DFT results

| Crystal | Space group | Method | V/N [Å3/atom] | observed |
|---|---|---|---|---|
| monoclinic GeSiO4 | P21, no. 4 | DFT-PBEsol | 14.7 | - |
| quartz (silica) | P3121, no. 152 | PET-MAD-S 1.6 (machine-learned potential) | 12.6 | volume 12.56 Å³/atom (diffraction) |
| rock-salt indium nitride | Fm-3m, no. 225 | rev-vdW-DF2 | 13.1 | InN (P63mc): volume 15.39 Å³/atom (diffraction) |
| LaRu3B2 | P6/mmm | PET-MAD-S 1.6 (machine-learned potential) | 13.6 | volume 13.63 Å³/atom (diffraction) |
| orthorhombic GaTeCl | Pnnm, no. 58 | PBE+D3(BJ) | 28.6 | volume 28.80 Å³/atom (diffraction) |
| orthorhombic hafnium silicate | Cmmm, no. 65 | DFT-PBE | 10.4 | HfSiO4 (I41/amd): volume 10.73 Å³/atom (diffraction) |
| monoclinic Pd2TeS3 | P21, no. 4 | PET-OMat-S (machine-learned potential) | 19.0 | - |
| orthorhombic Pb2LaNbS6 | Pmm2, no. 25 | DFT-PBEsol | 28.6 | - |
| Ta3Hf3Ti2Si8 | Pmm2 | PET-OMat-S (machine-learned potential) | 16.4 | - |
| monoclinic HfSnS2Se2 | P2/m, no. 10 | PBE+D3(BJ) | 23.8 | - |
| tetragonal lead zirconate | P4mm, no. 99 | PET-OMat-S (machine-learned potential) | 15.0 | PbZrO3 (Pbam): volume 14.25 Å³/atom (300 K, diffraction) |
| rhombohedral FePt2Ni2 | R-3m, no. 166 | DFT-PBEsol | 12.8 | - |